Simulation summary

2H-elemental silicon by r²SCAN -> theoretical bandgap energy 0.62 eV [experiment: band gap = 1.2 eV (4-layer polytype, optical transmission)]
NbMoSn2S8 [Pmm2] by DFT-LDA -> theoretical bandgap energy 0.00 eV
V2TaNbO8 [Pm], spins alternating (010) planes by vdW-DF-C09 -> theoretical bandgap energy 0.00 eV
ordered Hf0.25Zr0.75Se2 [Pm] by GGA-PBE -> theoretical bandgap energy 0.66 eV
Al2NP [R3m] by HSE -> theoretical bandgap energy 0.31 eV
Cd4GeS6 (cadmium thiogermanate) [Cc], using the Cd4SiS6 cell parameters by GGA-PBE -> theoretical bandgap energy 1.33 eV [experiment: unstrained Cd4GeS6 (Cc): band gap = 2.49 eV (single crystal, direct, photocurrent quantum yield spectra)]
LiInO2 (lithium indate) [P6_3/mmc] by PBE0 -> theoretical bandgap energy 3.84 eV [experiment: LiInO2 (I41/amd): optical gap = 4.0 eV (from a Tauc plot, at an unstated temperature, by diffuse reflectance, on a powder)]
MgAuGa [I-4m2] by GGA-PBEsol -> theoretical bandgap energy 0.00 eV
TaNbO5 [Pmm2] by HSE06@PBE -> theoretical bandgap energy 3.87 eV
ordered Ge0.5Si2.5C [Pmm2], biaxial ε∥ = +0.5%, (001) plane by PBE+D3 -> theoretical bandgap energy 0.00 eV
BNbC2 [P6_3mc] by GGA-PBE -> theoretical bandgap energy 0.00 eV
ordered WS1.75Te0.25 [Cm], -0.8% uniaxial deformation along [100] by PBE+D3(BJ) -> theoretical bandgap energy 0.91 eV
Sn3Si2GeO12 [P2], at a pressure of 2.5 GPa by GGA-PBEsol -> theoretical bandgap energy 1.90 eV
PbTiO2Te [Pmm2] by r²SCAN -> theoretical bandgap energy 0.00 eV
ordered Sn0.25Ge0.25Si0.5O2 [Pmmm] by DFT-LDA -> theoretical bandgap energy 2.59 eV
PbSiGe2 [R3m], using the SnSiGe2 cell parameters by LDA+SOC -> theoretical bandgap energy 0.00 eV
wurtzite indium monophosphide [P6_3mc] by PBE0 -> theoretical bandgap energy 2.18 eV [experiment: InP (P63mc): band gap = 1.42 eV (nanostructure, 300 K, photoluminescence)]
ZrCl4 (zirconium chloride) [P2/c], under +2.25% shear between [010] and [001] by GGA-PBEsol -> theoretical bandgap energy 3.51 eV
TiNbMo2N4 [Cm], at 4.5 GPa by GGA-PBE -> theoretical bandgap energy 0.00 eV
Cd2CrMoO8 [I-4m2] by r²SCAN (remark: doubtful) -> theoretical bandgap energy 2.78 eV
In2AlN3 [P-3m1] by HSE06+D3(BJ) -> theoretical bandgap energy 2.27 eV
cubic HfO2 [Fm-3m] by WC -> theoretical bandgap energy 3.72 eV [experiment: HfO2 (monoclinic, P21/c): band gap = 5.7 eV]
PtPdSe2S2 [P2_1], +3% axial strain along [100] at fixed cross-section by HSE -> theoretical bandgap energy 0.89 eV
SrLuGaO4 [I4mm] by DFT-LDA -> theoretical bandgap energy 3.35 eV
InAl2N3 [P3m1], biaxial ε∥ = -1.5%, (0001) plane by GW (G₀W₀@PBE) -> theoretical bandgap energy 2.02 eV
zinc-blende ZnO, biaxial ε∥ = -1.5%, (111) plane by GW (G₀W₀@PBE) -> theoretical bandgap energy 1.71 eV [experiment: unstrained ZnO (zinc blende, F-43m): band gap = 3.27 eV]
ErTa [P-6m2] by PBEsol+U -> theoretical bandgap energy 0.00 eV
NiV2O6, sheet, +1% biaxial strain in its plane by PBEsol+U -> theoretical bandgap energy 2.27 eV
Cd2Bi [P6_3/mmc], at a pressure of 1.5 GPa by r2SCAN+SOC -> theoretical bandgap energy 0.00 eV
Ga4N2PAs [I-42m] by HSE -> theoretical bandgap energy 0.00 eV
PbSiS3 [R3c], -2% uniaxial deformation along [0001] by HSE -> theoretical bandgap energy 2.04 eV
In2Al4NP5 [Cm], +0.75% uniaxial deformation along [100] by r²SCAN -> theoretical bandgap energy 0.27 eV